Simulation summary

| Compound | Space group | System | experimental value | Method | Computed bandgap [eV] |
|---|---|---|---|---|---|
| orthorhombic Zr2CN | Pnnm | - | - | HSEsol | 0.00 |
| cubic Mg2GeSe4 | Fd-3m | under 3 GPa | Mg2GeSe4 (orthorhombic, Pnma) at ambient pressure: band gap 2.02 eV (single crystal) | HSE06 hybrid DFT | 0.29 |
| tetragonal ZrNbSe4 | I-4m2 | -1.5% [001] uniaxial strain | - | DFT-LDA | 0.00 |
| tetragonal MgTa2O6 | P42/mnm | (001) in-plane biaxial strain of -1.5% | unstrained MgTa2O6 (P42/mnm): band gap 4.28 eV (absorption edge in optical transmission) | HSE06 hybrid DFT | 4.53 |
| NaCaLaF6 | P3 | -3% biaxial strain in the (0001) plane, other dimensions held | - | r2SCAN meta-GGA | 7.63 |
| rock-salt HgSe | Fm-3m | - | HgSe (F-43m): band gap 0.0 eV (zero-gap material) | HSE06 hybrid DFT | 0.00 |
| hexagonal Mo3AsP2 | P-62c | - | - | rev-vdW-DF2 | 0.00 |
| trigonal In2AsSb | P3m1 | - | InAs0.50Sb0.50 (alloy, zinc blende, F-43m): band gap 0.11 eV (film, 5 K, magneto-infrared transmission) | Hartree-Fock | 4.84 |
| Ta4GeSi7 | Pmm2 | - | - | HSE06 hybrid DFT | 0.00 |
| monoclinic Rb2BaCd2O4 | C2/m | - | - | r2SCAN+rVV10 | 1.67 |
| trigonal Zn2SeTe | P3m1 | under 2 GPa | ZnSe0.5Te0.5 (alloy, F-43m) at ambient pressure: band gap 2.12 eV | HSE06 hybrid DFT | 1.53 |
| tetragonal Ti3MoRh2 | P4/mmm | fixed Ti3MoCu2 cell | - | HSE06 hybrid DFT | 0.00 |